{"compound": "ZrMgH₄", "space_group": "P4/mmm", "method": "r²SCAN", "crystal density [g cm⁻³]": 3.74, "cohesive energy [eV atom⁻¹]": 3.20, "total density of states (TDOS) at EF [per eV per atom]": 0.188}
{"compound": "hexagonal La₂O₂S", "space_group": "P3̄m1", "method": "r²SCAN", "cell volume per atom [Å3/atom]": 19.9, "expt.": "volume 19.70 Å³/atom (diffraction)"}
{"compound": "Ba2AsBr", "space_group": "R-3m", "method": "vdW-DF-cx", "crystal density [g cm⁻³]": 4.77, "energy relative to the most stable decomposition products [meV/atom]": -32}
{"compound": "KVO₄H₂", "space_group": "Fdd2", "method": "GW (G0W0@r2SCAN)", "computed VBM–CBM gap [eV]": 6.99}
{"compound": "Al4P2S3", "space_group": "Cmc21", "method": "HSE06", "computed VBM–CBM gap [eV]": 3.83}
{"compound": "Bi₂ZrAc₃Sb₃", "space_group": "P6₃/mcm", "method": "r2SCAN+rVV10", "transport spin polarization (negative if minority spins dominate) [%]": 0.0, "vF (rms) [10⁵ m/s]": 5.76, "smallest principal value of the plasma frequency tensor [eV]": 1.56, "resistivity–mean free path product [10⁻¹⁶ Ω m²]": 41.9, "ρ × λ (best axis) [10⁻¹⁶ Ω m²]": 21.5, "resistivity × electron MFP, worst axis [10⁻¹⁶ Ω m²]": 79.2}
{"compound": "Bi₂S₃", "space_group": "P3̄m1", "method": "r2SCAN, of the electrons alone, at long wavelengths", "linear birefringence": 0.927, "real part of the refractive index": 3.310}
{"compound": "LiLuO2", "space_group": "I41/amd", "method": "r2SCAN, of the electrons alone", "real part of the refractive index": 1.911, "linear birefringence": 0.014}
{"compound": "OsZr₅", "space_group": "C2/m", "method": "anisotropic Eliashberg theory in PBEsol", "anisotropic Eliashberg Tc [K]": 7.2}
{"compound": "GaTeBr", "space_group": "Pnnm", "method": "r2SCAN+D4", "pure quadrupole resonance frequency of Br-79 [MHz]": 147.3}
{"compound": "Hg₂TlSbF₆", "space_group": "P3̄1m", "method": "r2SCAN+rVV10", "cell volume per atom [Å3/atom]": 20.0}
{"compound": "SnCdSBr₂", "space_group": "Cmcm", "method": "r2SCAN+rVV10 with independent particles and HSE06's gap, where absorption reaches 1 per μm", "remark": "by direct transitions alone, 0.24 eV above the indirect gap", "photon energy at which the absorption coefficient reaches 1 μm⁻¹ [eV]": 3.23}